First-principles data

According to r2SCAN, NiGa4N5 (P-4m2) has a shear modulus of 97 GPa and a modulus of elasticity of 249 GPa. According to r2SCAN+rVV10, AsTe₂ (C2/m, No. 12) has a bulk modulus of 26 GPa. According to LDA, CuAu₃Al₂ (Pmn2₁, No. 31) has a bulk modulus of 163 GPa. At the r2SCAN level, a (010)-oriented surface of ThNi (Cmcm, No. 63) shows a work function of 2.72 eV. At the r2SCAN level, the (105) surface of V2W (I4/mmm) shows a surface energy per unit area of 3.04 J/m2. At the r2SCAN level, alpha-quartz silica (P3₁21, No. 152) shows a cell volume per atom of 12.6 Å³/atom. Experiment gives SiO2 (P3121) a volume of 12.58 Å³/atom (diffraction). At the r2SCAN level, Tb₂PbO (P4/nmm, No. 129) shows a cell volume per atom of 22.6 Å³/atom. At the r2SCAN level, CuMg30InV16O72 (P3) shows a net spin moment of 0.00 μB/atom.